DFT results

* hexagonal lanthanum oxide, P = 4 GPa: PBEsol volume 15.5 Å³/atom; vs lab value: La2O3 (Ia-3) at ambient pressure: volume 18.62 Å³/atom (diffraction)
* NaCl-type sodium bromide, uniaxial strain ∥ [001]: +2%: r2SCAN calculated band gap 4.97 eV; vs lab value: unstrained NaBr (Fm-3m): band gap 7.7 eV (single crystal)